Calculated properties

When Y2Al2GeSi (Amm2) (at 16 GPa) is calculated with PBEsol, the calculated bandgap energy is 0.0 eV.
When LaZrBr2 (R3m) (+1% (0001) biaxial strain) is calculated with LDA, the calculated bandgap energy is 0.0 eV.
Measurements on Pb0.5Sr0.5TiO3 (alloy) find an optical gap of 3.55 eV (film). We ran GW (G₀W₀@PBE) on SrPbTi2O6 (Imm2) and found that its calculated bandgap energy is 3.7 eV.
In experiments on ZnF2 (P42/mnm), the band gap is 7.0 eV. We ran r2SCAN0 on ZnF2 (P3121) and found that its calculated bandgap energy is 7.4 eV.
We ran LDA on AlB5N6 (P-62m) (-1.5% uniaxial strain along [1-100]) and found that its calculated bandgap energy is 3.7 eV.
Experiment gives unstrained RbC8 (Fddd) a band gap of 0 eV (a metal, no gap). When stage-1 RbC8 (uniaxial strain ε = +1.2% along [010]) is calculated with r²SCAN, the calculated bandgap energy is 0.0 eV.
We ran HSE06@PBE on LiAlH4 (P-43m) (+0.75% (110) biaxial strain) and found that its calculated bandgap energy is 4.9 eV.
When La2YAlO6 (P4/mmm) is calculated with HSE06, the calculated bandgap energy is 3.3 eV.
When unstrained InAs (F-43m) is measured, the band gap is 0.35 eV (298 K). When InAs (+2% (001) biaxial strain) is calculated with PBE+D3, the calculated bandgap energy is 0.0 eV.
We ran r2SCAN+rVV10 on L12 Fe3Ni and found that its calculated bandgap energy is 0.0 eV.
We ran PBE on ScSb (Fm-3m) (on the lattice of ScAs) and found that its calculated bandgap energy is 0.0 eV.
When Cs2PbCdBr6 (P4/mmm) is calculated with r2SCAN+D3(BJ), the calculated bandgap energy is 1.2 eV.
We ran LAK on Ta2NbWC3 (R3m) (at 10 GPa) and found that its calculated bandgap energy is 0.0 eV.
When LiFe2ZnAs2 (P4mm) (uniaxial [001] strain of +2%, laterally clamped) is calculated with PBEsol, the calculated bandgap energy is 0.0 eV.
In the lab, In0.5Ga0.5N (alloy, wurtzite, P63mc) shows a band gap of 1.75 eV (film, 295 K, optical absorption). We ran PBE+SOC on GaInN2 (P4/mmm) and found that its calculated bandgap energy is 0.0 eV.
When TiPtSiGe (Pmn21) (+1% uniaxial strain along [100]) is calculated with PBE, the calculated bandgap energy is 0.0 eV.
We ran PBEsol on GeSi7 (Cm) and found that its calculated bandgap energy is 0.4 eV.
We ran PBE on Cs2AgInCl6 double perovskite (Fm-3m) (+4.5% biaxial strain in the (001) plane) and found that its calculated bandgap energy is 1.3 eV.
Experimentally, LiZnPS4 (I-4) has a band gap of 3.38 eV (powder, optical gap). We ran HSE06@PBE on LiZnPS4 (I-4) and found that its calculated bandgap energy is 3.8 eV.
Measurements on unstrained InSb (zincblende, F-43m) find a band gap of 0.17 eV (300 K). We ran r²SCAN on wurtzite InSb (+1% (0001) biaxial strain) and found that its calculated bandgap energy is 0.0 eV.
When Ge2S3Se (Imm2) (same cell size and shape as Sn2S3Se) is calculated with PBE (remark: doubtful: so small a gap may close between the k-points), the calculated bandgap energy is 0.0 eV.
We ran HSEsol on Cd4S2TeSe (P4mm) and found that its calculated bandgap energy is 0.0 eV.
We ran HSE06@PBE on a two-dimensional crystal of WMoS4 (uniaxially strained in-plane by +1.5%, normal to a shortest lattice vector) and found that its calculated bandgap energy is 2.3 eV.
When TaVO4 (Cmmm) is calculated with LDA, the calculated bandgap energy is 0.0 eV.